First-principles data

- GeSiO4 [P21/c], (001) surface, 7.1 Å film: HSE06@PBE computed energy band gap 4.9 eV
- chalcopyrite AgGaSe2 [I-42d], (110) surface, 6.3 Å film: HSE06@PBE computed energy band gap 2.4 eV; vs experimental value: bulk AgGaSe2 (I-42d): band gap 1.79 eV
- hexagonal Y₂Sc₂Si₃ (112̄0) surface [P6̄m2, No. 187], 4.7 Å slab: r2SCAN computed energy band gap 0.2 eV
- AuNiSn, thin film exposing the (001) face, roughly 12 Å in thickness, outermost Sn sites occupied by In: LDA computed energy band gap 0.0 eV
- cubic potassium tantalate [Pm3̄m, No. 221]: B3LYP computed energy band gap 3.8 eV; vs experimental value: band gap 3.5 eV (perovskite)
- monoclinic Si₇Ge₄Sn₃ [Cm, No. 8]: SCAN computed energy band gap 0.5 eV
- rhombohedral B₂NP (112̄0) surface [R3m, No. 160], 7.2 Å slab: PBEsol (remark: doubtful: the gap is so narrow that the bands may be crossed or inverted) computed energy band gap 0.1 eV
- MgO [Fm-3m]: HSE06@PBE computed energy band gap 6.5 eV; vs experimental value: band gap 7.8 eV